tetragonal LuPtSi (space group No. 109) was studied in r2SCAN meta-GGA, where its theoretical band gap E_g equals 0.00 eV.
Within HSE06 hybrid DFT, trigonal Zn2PtTe2I4 (space group No. 164) is found to have a theoretical band gap E_g of 0.89 eV.
orthorhombic K2AuNbO4 (space group No. 38) was studied in r2SCAN meta-GGA, where its theoretical band gap E_g equals 2.10 eV.
Within r2SCAN meta-GGA, Hg6(PF6)Te4F3 (space group R3) (no spin) is found to have a theoretical band gap E_g of 3.11 eV.
orthorhombic Cs2HfSe3 (space group No. 63) was studied in HSE06 hybrid DFT, where its theoretical band gap E_g equals 2.38 eV.
Within HSE06 hybrid DFT, InGaO3 (space group R3m) is found to have a theoretical band gap E_g of 3.14 eV. Experiment gives InGaO3 (β-Ga2O3 type, C2/m) a band gap of 3.3 eV (approximate).
Within r2SCAN meta-GGA, orthorhombic Mn2BiSb (space group No. 59) is found to have a theoretical band gap E_g of 0.00 eV.
Within DD-r2SCANH, monoclinic magnesium tetraphosphide (space group No. 14) is found to have a theoretical band gap E_g of 1.29 eV.
orthorhombic barium magnesium fluoride (space group No. 36) was studied in HSE06 hybrid DFT, where its theoretical band gap E_g equals 9.31 eV. Measurements on BaMgF4 (Cmc21) find an optical gap of 9.5 eV (absorption onset from transmission and excitation spectra).
SrBeBiH (space group P3m1) was studied in HSE06 hybrid DFT, where its theoretical band gap E_g equals 1.82 eV.
Within HSE06 hybrid DFT, monoclinic RbMoO3F (space group No. 8) is found to have a theoretical band gap E_g of 3.46 eV.
orthorhombic calcium chloride iodide (space group No. 31) was studied in HSE06 hybrid DFT, where its theoretical band gap E_g equals 4.99 eV.
Within HSE06 hybrid DFT, trigonal NiHfS2 (space group No. 156) is found to have a theoretical band gap E_g of 0.65 eV.
monoclinic ordered SiNI0.5Br0.5 (space group No. 5) was studied in HSE06 hybrid DFT, where its theoretical band gap E_g equals 4.38 eV.
Within r2SCAN meta-GGA, GaAl (space group C2/m) is found to have a theoretical band gap E_g of 0.00 eV.
tetragonal Cs2Zr3O7 (space group No. 113) was studied in r2SCAN+rVV10, where its theoretical band gap E_g equals 4.22 eV.
Within HSE06 hybrid DFT, monoclinic Ca2TiGeO6 (space group No. 14) is found to have a theoretical band gap E_g of 3.99 eV.
Within HSE06 hybrid DFT, cubic HgUO3 (space group No. 221) is found to have a theoretical band gap E_g of 0.00 eV.
Within HSE06 hybrid DFT, trigonal NaAgI2 (space group No. 156) is found to have a theoretical band gap E_g of 3.08 eV.
HfSe3 (space group P21/m) was studied in HSE06 with spin-orbit coupling, where its theoretical band gap E_g equals 0.89 eV. Experimentally, it has an optical gap of 1.02 eV (ZrSe3 type, diffuse reflectance spectroscopy).
triclinic NbS2Cl2 (space group No. 2) was studied in r2SCAN+D4, where its theoretical band gap E_g equals 1.78 eV. Measurements on NbS2Cl2 (C2/m) find a band gap of 1.89 eV (single crystal, 298 K, indirect, optical absorption).
Within DD-r2SCANH, orthorhombic potassium trichloride (space group No. 61) is found to have a theoretical band gap E_g of 5.53 eV.
tetragonal KPdGe (space group No. 129) was studied in r2SCAN meta-GGA, where its theoretical band gap E_g equals 0.00 eV.
Lu2Se2ClF (space group P21/m) was studied in r2SCAN+D4, where its theoretical band gap E_g equals 2.71 eV.